r2SCAN meta-GGA gives InNa₂₆Nb₇O₃₂ (P1) a shear modulus of 36 GPa and a modulus of elasticity in tension of 92 GPa.

r2SCAN meta-GGA predicts that Ba₄CsHf₂O₁₆Ta₃ (P4/mmm) has a shear modulus of 56 GPa and a modulus of elasticity in tension of 143 GPa.

r2SCAN meta-GGA gives Mn2Ir3Au2 (I4/mmm) a shear modulus of 78 GPa and a modulus of elasticity in tension of 206 GPa.

r2SCAN+rVV10 predicts that K₅OTl₃ (Immm) has a shear modulus of 7 GPa and a modulus of elasticity in tension of 18 GPa.

Experimentally, GaN (F-43m) has a Young's modulus of 293 GPa (film, Berkovich nanoindentation). Experimentally, GaN (P63mc) has a shear modulus of 123 GPa (isotropic average of measured elastic constants). r2SCAN meta-GGA gives β-GaN a shear modulus of 113 GPa and a modulus of elasticity in tension of 284 GPa.

r2SCAN meta-GGA gives Zr3Ge (P42/n) a shear modulus of 57 GPa and a modulus of elasticity in tension of 147 GPa.

r2SCAN meta-GGA gives BeNi₂Si₂ (P4/mmm) a shear modulus of 82 GPa and a modulus of elasticity in tension of 213 GPa.

r2SCAN meta-GGA gives ordered Sr₀.₂₅Ca₀.₇₅O (Cmmm) a shear modulus of 74 GPa and a modulus of elasticity in tension of 181 GPa.

When CuAl2 (I4/mcm) is measured, the shear modulus is 41.4 GPa (4.2 K, ultrasonic pulse-echo) and the Young's modulus is 110 GPa. r2SCAN meta-GGA predicts that fluorite-type CuAl2 (Fm-3m) has a shear modulus of 62 GPa and a modulus of elasticity in tension of 156 GPa.

r2SCAN+U predicts that O₁₂Si₃V₂Y₂ (I4₁/acd) has a shear modulus of 85 GPa and a modulus of elasticity in tension of 217 GPa.

r2SCAN meta-GGA gives GaHf₃N₃Th₂ (Cmcm) a shear modulus of 92 GPa and a modulus of elasticity in tension of 232 GPa.

r2SCAN+U gives K₂Ni₂O₇Si₂ (C2/m) a shear modulus of 30 GPa and a modulus of elasticity in tension of 79 GPa.

r2SCAN meta-GGA predicts that Ga₃Ni₃Sn (P3̄m1) has a shear modulus of 31.5 GPa and a modulus of elasticity in tension of 83.8 GPa.

r2SCAN meta-GGA predicts that C₃MgN₂Ti₄ (C2/m) has a shear modulus of 189 GPa and a modulus of elasticity in tension of 450 GPa.

r2SCAN+U gives O₆Sr₂TaV (I4/m) a shear modulus of 97 GPa and a modulus of elasticity in tension of 246 GPa.

r2SCAN meta-GGA predicts that Dy4O5Se (P-3m1) has a shear modulus of 60 GPa and a modulus of elasticity in tension of 158 GPa.

r2SCAN+rVV10 gives Cs₆I₄Pd (R3̄c) a shear modulus of 5 GPa and a modulus of elasticity in tension of 14 GPa.

r2SCAN meta-GGA gives Cs₄Ge₄O₁₅Ta₂ (R3̄m) a shear modulus of 29 GPa and a modulus of elasticity in tension of 77 GPa.

r2SCAN+rVV10 gives SbTe2 (C2/m) a shear modulus of 8 GPa and a modulus of elasticity in tension of 20 GPa.

r2SCAN meta-GGA predicts that CoNi₅ (P4/mmm) has a shear modulus of 107 GPa and a modulus of elasticity in tension of 276 GPa.

r2SCAN+rVV10 gives KO₃RbSn₂ (R3̄m) a shear modulus of 24 GPa and a modulus of elasticity in tension of 58 GPa.

r2SCAN meta-GGA predicts that CuS₈V₄ (F4̄3m) has a shear modulus of 22 GPa and a modulus of elasticity in tension of 61 GPa.

r2SCAN meta-GGA predicts that InO₃Si (C2/c) has a shear modulus of 46 GPa and a modulus of elasticity in tension of 122 GPa.

r2SCAN meta-GGA gives HfIrZn (Cmcm) a shear modulus of 79 GPa and a modulus of elasticity in tension of 206 GPa.

r2SCAN meta-GGA gives BeLu₂S₄ (Pnma) a shear modulus of 38 GPa and a modulus of elasticity in tension of 99 GPa.

r2SCAN meta-GGA predicts that MnCo10B3 (Fm-3m) has a shear modulus of 94 GPa and a modulus of elasticity in tension of 246 GPa.

r2SCAN meta-GGA predicts that KBiO2 (C2/c) has a shear modulus of 19 GPa and a modulus of elasticity in tension of 49 GPa.

r2SCAN meta-GGA predicts that NdIr2Si2 (P4/nmm) has a shear modulus of 73 GPa and a modulus of elasticity in tension of 193 GPa.

r2SCAN+rVV10 gives ordered CaSe₀.₅S₀.₅ (P6₃/mmc) a shear modulus of 39 GPa and a modulus of elasticity in tension of 96 GPa.

r2SCAN+U gives NaTi2Cl6 (C2/m) a shear modulus of 13 GPa and a modulus of elasticity in tension of 34 GPa.

r2SCAN meta-GGA gives Ga₂O₄Sr (I4̄) a shear modulus of 29 GPa and a modulus of elasticity in tension of 75 GPa.

r2SCAN+rVV10 gives CuP₂Rb₂Sc (P4̄m2) a shear modulus of 20 GPa and a modulus of elasticity in tension of 49 GPa.